Crystal  Space group  experiment  Theory  Calculated band gap [eV]
Ca24Ru5VO36  P-3  -  HSE06  1.97
triclinic strontium niobium oxide (Sr$_6$Nb$_2$O$_{11}$)  No. 1  -  HSE06  5.05
triclinic strontium magnesium iridium oxide (Sr$_{24}$MgIr$_7$O$_{48}$)  No. 2  -  HSE06  1.86
LaAsO3  P21/m  -  HSE06  3.96
tetragonal silver gallium aluminum selenide (Ag$_2$GaAlSe$_4$)  No. 82  -  G0W0 with spin-orbit coupling  2.00
orthorhombic scandium telluride (ScTe$_3$)  No. 63  -  r2SCAN+D4  0.00
tetragonal Al$_{16}$C$_8$SeS$_7$  No. 82  -  r2SCANh  2.54
orthorhombic magnesium mercury selenide (Mg$_2$HgSe$_3$)  No. 36  -  HSE06  2.31
cubic Be$_{32}$OSe$_{31}$  No. 215  -  HSE06  3.42
Ba8Ca7La8Bi8SnO48  C2/m  -  r2SCANh  0.15
cubic boron phosphide  -  band gap = 2.0 eV (adamantine, 300 K)  evGW0  2.22
orthorhombic GaAsSe  No. 55  -  HSE06 with spin-orbit coupling  1.85
triclinic lanthanum niobium tungsten oxide (La$_{36}$NbW$_5$O$_{72}$)  No. 2  -  HSE06  0.00
hexagonal Zr$_2$TlC (zirconium thallium carbide)  No. 194  -  r²SCAN  0.00
hexagonal intermetallic Mg$_3$Rh$_2$Cd$_3$  No. 189  -  r²SCAN  0.00
IrSi3P3  P1  IrSi3P3 (Cm): smallest direct gap = 1.8 eV (powder, diffuse reflectance)  HSE06  1.51
tetragonal Ti$_5$GeSi$_2$  No. 140  -  r²SCAN  0.00
Hg5In2Se8  I-4m2  -  r2SCAN+rVV10  0.35
triclinic HfTe$_7$Se$_8$O$_{32}$  No. 1  -  r2SCANh  4.22
ZnBeSe2  I-42d  -  HSE06  3.58
hexagonal calcium thallium phosphide (CaTl$_2$P$_2$)  No. 194  -  HSE06  0.00
double perovskite strontium yttrium tantalate  -  optical gap = 4.7 eV (at room temperature, from the onset of optical absorption)  HSE06  5.50
Ag1 La3 N1  Cmcm, No. 63  -  HSE06  0.00
Pd2In  Pnma  -  r²SCAN  0.00
tetragonal intermetallic Fe$_6$CoIn  No. 123  -  r²SCAN  0.00
Cs2SiS3  C2/m  -  HSE06 with spin-orbit coupling  4.04
rhombohedral Bi$_2$SeS$_2$  No. 166  -  G0W0 with spin-orbit coupling  0.66
tetragonal Sn$_7$Cd$_8$Cu$_{16}$GeTe$_{32}$  No. 121  -  HSE06  0.63
tetragonal magnesium mercury telluride (Mg$_3$HgTe$_4$)  No. 121  -  G0W0 with spin-orbit coupling  2.59
orthorhombic Ga$_2$Li$_2$GeS$_6$  No. 43  band gap = 3.51 eV (orthorhombic, 300 K)  HSE06  3.73
MoRe2Se4  P1  -  HSE06  1.65
monoclinic AgS$_2$O$_6$F$_2$ (silver(II) fluorosulfate)  No. 14  -  HSE06  1.99